We ran PBE on rhombohedral Rh3Pb2S2 in #166 (at the lattice parameters of Rh3Pb2Se2) and found that its electronic DOS in a window of about ±0.2 eV centered on the Fermi energy is 0.476 states/eV per atom.
We ran PET-OMAD-S (machine-learned potential) on R8 elemental tin and found that its modulus of rigidity (Hill average) is 19.84 GPa, its VRH-averaged elastic modulus E is 50.97 GPa, its elastic tensor component C11 is 66.68 GPa, its elastic tensor component C12 is 24.55 GPa, its elastic tensor component C13 is 26.93 GPa and its elastic tensor component C33 is 64.45 GPa. Experiment gives Sn (I41/amd) a shear modulus of 20.8 GPa and a Young's modulus of 55 GPa (298 K).
When rhombohedral Sn2Si3CGe4 in #160 is calculated with PBEsol, the formation energy from the elements is 0.34 eV per atom.
We ran r²SCAN+rVV10 on GaAlBN3 in P3m1 and found that its volume is 9.2 Å³ per atom.
We ran rev-vdW-DF2 on TaMoSn2S8 in Pmm2 (remark: doubtful: it relaxed to a cell whose proportions differ from the given one's by over 8%) and found that its electronic DOS in a window of about ±0.4 eV centered on the Fermi energy is 0.448 states/eV per atom.
We ran PBE on tetragonal Bi2CoNiO6 in #99 and found that its magnetization M is 0.15 μ_B/atom.
We ran PBE+U on orthorhombic LiGeVO4 in #63 and found that its formation energy from the elements is -2.37 eV per atom.
We ran PBE+D3 on rhombohedral cesium dichloroiodate in #166 and found that its lowest zone-center optical phonon frequency (negative if imaginary) is 49.55 cm-1.
We ran MACE-MPA-0+D3(BJ) (machine-learned potential) on Ag2S in Cmcm (started as Cmcm) (remark: doubtful: it relaxed to a cell whose proportions differ from the given one's by over 8%) and found that its volume is 19.1 Å³ per atom. Experiment gives Ag2S (P21/c) a volume of 17.97 Å³/atom (diffraction).
We ran PBE+D3(BJ) on Cd6S5Se in P-4m2 and found that its electron effective mass is 0.11 m0.
We ran PBEsol on tetragonal Hf8N5 in #115 (ε = +3.6% along [001], all other strain components zero) (remark: doubtful) and found that its elastic strain energy is 18.57 meV per atom.
We ran HSE06 on trigonal CdZnTe2 in #156 and found that its calculated band gap is 1.70 eV.
We ran HSE06 on a two-dimensional crystal of Ti2N2FBr and found that its calculated band gap is 1.63 eV.
When YScAlN3 in P3m1 is calculated with PBEsol, the density is 4.992 g/cm^3, the mean nearest-neighbour distance is 2.210 angstrom, the lattice parameter a is 3.180 angstrom, the unit-cell parameter c is 7.704 angstrom and the average Al-site bond length (6 nearest neighbors) is 2.148 angstrom.
When trigonal Cd3In2 in #164 (at the lattice parameters of Au3In2) is calculated with LDA (remark: doubtful: the k-mesh, or the interpolation on it, may be too coarse), the electronic DOS in a window of about ±0.2 eV centered on the Fermi energy is 0.268 states/eV per atom.
When Pb3Si in R3m is calculated with PET-MAD-S 1.6 (machine-learned potential), the modulus of rigidity (Hill average) is 13.47 GPa, the VRH-averaged elastic modulus E is 36.19 GPa, the elastic tensor component C11 is 57.01 GPa, the elastic tensor component C12 is 30.35 GPa, the elastic tensor component C13 is 27.00 GPa and the elastic tensor component C33 is 63.20 GPa.